Calculated properties

| Crystal | Space group | System | experimental value | Theory | Remark | Result |
|---|---|---|---|---|---|---|
| neodymium disilicate | P2$_{1}$/c, no. 14 | - | - | r²SCAN | without LO-TO splitting | highest optical phonon frequency at Γ 1033 cm^-1 |
| monoclinic germanium phosphide | - | - | band gap = 0.9 eV | HSE06 | - | theoretical minimum direct band gap 1.34 eV; theoretical fundamental gap including spin–orbit effects 1.11 eV |
| alpha-quartz beryllium fluoride | P3$_{1}$21, no. 152 | - | - | r2SCAN+rVV10 | - | modulus of elasticity in shear 26 GPa; Young's modulus 60 GPa |
| Y$_{3}$SbO$_{7}$ | Cmcm, no. 63 | - | - | derived from a search for surface states (r2SCAN) | - | bulk bandgap retention at the surface with a semilocal functional 75 % |
| Rb$_{2}$GeSe$_{3}$ | C2/m, no. 12 | neutral Se-site vacancy (V$_\text{Se}$) | - | r2SCAN+rVV10 | - | total magnetic moment change ΔM upon vacancy formation 0.00 Bohr magnetons |
| (1 3 0) MnK$_{2}$Se$_{2}$ surface | Ibam, no. 72 | - | - | r²SCAN | - | surface energy 0.27 J/m2 |
| ordered Zr$_{0.5}$Ti$_{0.5}$N | R-3m, no. 166 | interstitial Cl (Cl$_\text{i}$) | - | r²SCAN | with the framework broken | binding energy of an extra chlorine atom to the host lattice -7.50 eV |
| (0 0 1) Ni$_{5}$Pr$_{2}$B$_{4}$ surface | C2/m, no. 12 | - | - | r²SCAN | - | energy of chlorine adsorption with the regularized-restored SCAN (r²SCAN) functional -2.932 eV |
| arsenic pentoxide | P4$_{1}$2$_{1}$2, no. 92 | - | - | r²SCAN | - | depth of the in-gap state of the self-trapped hole 2.04 eV; hole self-trapping energy 0.798 eV |
| SmInS3 | Pnma | - | - | r²SCAN | 4f moments left out | net magnetic moment μ 0.00 Bohr magnetons per atom |
| normal spinel magnesium aluminate | - | - | - | HSE06 | - | theoretical bandgap energy 7.26 eV |
| Nb$_{3}$Ba$_{4}$O$_{10}$ | I4/mmm, no. 139 | - | - | r²SCAN | - | mean atomic volume 14.8 Å³/atom |
| (2 1 0) ZnMgGe surface | Pnma, no. 62 | - | - | r²SCAN | - | r²SCAN adsorption energy E$_{ads}$ of molecularly adsorbed CH$_{4}$ -0.07 eV |
| BaNa$_{12}$ | I4/mmm, no. 139 | - | - | r²SCAN | - | D$_{calc}$ 1.31 g/cm^3; energy relative to competing phases 11 meV atom⁻¹; E$_{coh}$ per atom 1.15 eV/atom; density of states at the Fermi level 0.57 per eV per atom |
| (10-10) Zr$_{5}$Sb$_{3}$ surface | P6$_{3}$/mcm, no. 193 | - | - | r2SCAN+rVV10 | - | work function Φ 4.16 eV |
| (0001) Co$_{2}$Fe$_{3}$ surface | R-3m, no. 166 | - | - | r²SCAN | - | work function Φ 4.00 eV |
| Cd4Te2SeS | I-42m | neutral Cd vacancy | - | r2SCAN+rVV10 | - | total magnetic moment change ΔM upon vacancy formation 0.00 Bohr magnetons |
| InScS$_{3}$ | Cmc2$_{1}$, no. 36 | - | - | r²SCAN | - | D$_{calc}$ 3.53 g/cm^3; energy relative to competing phases 45 meV atom⁻¹; E$_{coh}$ per atom 4.48 eV/atom |
| SnRuSc | P-62m, no. 189 | - | - | r²SCAN | - | ΔE$_{f}$ -0.57 eV/atom |
| Ta$_{4}$SrRaN$_{8}$ | P-31m, no. 162 | - | - | HSE06 | - | theoretical bandgap energy 3.64 eV |
| CdCu$_{8}$Sr$_{15}$O$_{24}$ | C2, no. 5 | - | - | r2SCAN+U | - | mean atomic volume 14.3 Å³/atom |
| (1 0 -1) SnGaMg$_{5}$ surface | C2/m, no. 12 | - | - | r²SCAN | on (10−1), next to Mg | r2SCAN energy of H$_{2}$ fragments coadsorbed on neighboring sites -0.27 eV |
| RhScSb | F-43m, no. 216 | - | - | r²SCAN | - | mean atomic volume 20.7 Å³/atom |
| ordered Mg$_{0.5}$Cd$_{0.5}$Te$_{0.5}$Se$_{0.5}$ | R3m, no. 160 | - | - | an optimally tuned hybrid (PBE-based, with a spin-orbit correction) | - | theoretical optimally tuned hybrid-functional separation between the lowest direct gap and the fundamental gap 0.00 eV |
| WThSi$_{2}$ | Pnma, no. 62 | - | - | r2SCAN+rVV10 | - | mean atomic volume 18.9 Å³/atom |
| Hf$_{7}$CaSrO$_{16}$ | R3, no. 146 | - | - | r²SCAN | - | D$_{calc}$ 8.78 g/cm^3; energy relative to competing phases 5 meV atom⁻¹; E$_{coh}$ per atom 7.49 eV/atom |
| MoFeLaCaO$_{6}$ | Pc, no. 7 | - | - | r2SCAN+U | - | D$_{calc}$ 5.82 g/cm^3; energy relative to competing phases 17 meV atom⁻¹ |
| Y$_{4}$BaSi$_{5}$O$_{17}$ | P2$_{1}$/m, no. 11 | - | - | r²SCAN | - | net magnetic moment μ 0.00 Bohr magnetons per atom |
| Y2Te5 | Cmcm | - | - | r2SCAN+rVV10 | - | D$_{calc}$ 6.55 g/cm^3; energy relative to competing phases 12 meV atom⁻¹; E$_{coh}$ per atom 4.24 eV/atom; density of states at the Fermi level 0.16 per eV per atom |
| Bi$_{3}$TeS$_{6}$ | P2$_{1}$/m, no. 11 | no spin | - | r2SCAN+rVV10 | - | D$_{calc}$ 6.08 g/cm^3; E$_{coh}$ per atom 3.18 eV/atom; density of states at the Fermi level 0.117 per eV per atom |
| FeZnLa$_{2}$O$_{6}$ | C2/m, no. 12 | - | - | r²SCAN | - | ΔE$_{f}$ -2.68 eV/atom |
| SnFeRh$_{2}$ | I4/mmm, no. 139 | - | saturation moment per atom = 0.925 μB (tetragonally distorted Heusler, 4.2 K) | r²SCAN | - | net magnetic moment μ 1.03 Bohr magnetons per atom |